Computed values

MnNi$_6$Be$_3$Si$_2$ (P4/mmm, no. 123) by r2SCAN -> cell volume per atom 10 A^3/atom
Na$_{15}$CaIn$_4$O$_9$F$_{11}$ (Pm, no. 6) by r2SCAN -> cell volume per atom 12 A^3/atom
Li$_2$Ag$_2$MgBeSi$_2$S$_8$ (P1, no. 1) by r²SCANh -> cell volume per atom 20 A^3/atom
HgGa$_2$S$_2$ (P3m1, no. 156) by r²SCAN+rVV10 -> cell volume per atom 23 A^3/atom
NiPd$_6$Hg$_5$ (P4/mmm, no. 123) by r2SCAN -> cell volume per atom 17 A^3/atom
HfV2 (I41/amd) by r2SCAN -> cell volume per atom 17 A^3/atom; vs expt.: HfV2 (Fd-3m): volume 16.54 Å³/atom (diffraction)
FeCuAlGe (F$\bar{4}$3m, no. 216) by PBEsol -> cell volume per atom 12 A^3/atom
VMoCoAgZnSi (Pm, no. 6) by r2SCAN -> cell volume per atom 14 A^3/atom
Y$_2$Pt$_3$Si (P6$_3$/mmc, no. 194) by r2SCAN -> cell volume per atom 20 A^3/atom
Cs3(TeO3)Cl (P3m1) by r²SCANh -> cell volume per atom 34 A^3/atom
Y$_2$Si (Pnma, no. 62), treated as non-magnetic by r2SCAN -> cell volume per atom 25 A^3/atom
PtInSi$_2$ (P2$_1$/m, no. 11) by r2SCAN -> cell volume per atom 19 A^3/atom
La2Ni2Se5 (P21/m) by r²SCAN+rVV10 -> cell volume per atom 22 A^3/atom
La3Ni26 (P-3m1) by r2SCAN -> cell volume per atom 13 A^3/atom
Ti$_6$MnGe (F4$_1$32, no. 210) by r2SCAN -> cell volume per atom 16 A^3/atom
Tl$_2$Sn$_2$TaO$_5$ (Cmmm, no. 65) by r2SCAN -> cell volume per atom 21 A^3/atom
Al2SnSi2 (Amm2) by r2SCAN -> cell volume per atom 21 A^3/atom
PtMoS$_4$ (Pm, no. 6) by r²SCAN+rVV10 -> cell volume per atom 19 A^3/atom
Sr3HfO5 (Pmc21) by r2SCAN -> cell volume per atom 16 A^3/atom
SrCdPb (P63mc) by r2SCAN -> cell volume per atom 30 A^3/atom
RuPSe (P21/c) by r²SCAN+rVV10 -> cell volume per atom 16 A^3/atom
ZrSi$_2$S$_6$ (P2$_1$/c, no. 14) by r²SCAN+rVV10 -> cell volume per atom 23 A^3/atom
FeV$_2$N$_3$ (P$\bar{6}$m2, no. 187) by PBEsol -> cell volume per atom 8 A^3/atom
OsRe$_3$O$_8$ (Immm, no. 71) by r2SCAN -> cell volume per atom 11 A^3/atom
V$_2$MnB$_2$ (P4/mbm, no. 127) by r2SCAN -> cell volume per atom 9 A^3/atom
Ni$_2$Mn$_3$O$_8$ (C2/m, no. 12) by r2SCAN -> cell volume per atom 10 A^3/atom
MgBeTe$_2$ (I$\bar{4}$2d, no. 122) by r²SCANh -> cell volume per atom 28 A^3/atom
FeCoSi (Pnma, no. 62) by PBEsol -> cell volume per atom 10 A^3/atom
Ti$_5$O$_7$ (C2/m, no. 12) by r2SCAN -> cell volume per atom 10 A^3/atom
Fe2Sn13 (P-1) by r2SCAN -> cell volume per atom 27 A^3/atom
HfZr$_2$N$_4$ (Pnma, no. 62) by r2SCAN -> cell volume per atom 12 A^3/atom
MgCoCuZn2As3 (R-3m) by r²SCAN+rVV10 -> cell volume per atom 17 A^3/atom